MnH2Se2O8 (P21/c): theory against experiment

Volume. Calculations give 12.91 Å³/atom with r2SCAN+U. Measurements give 12.77 Å³/atom (diffraction).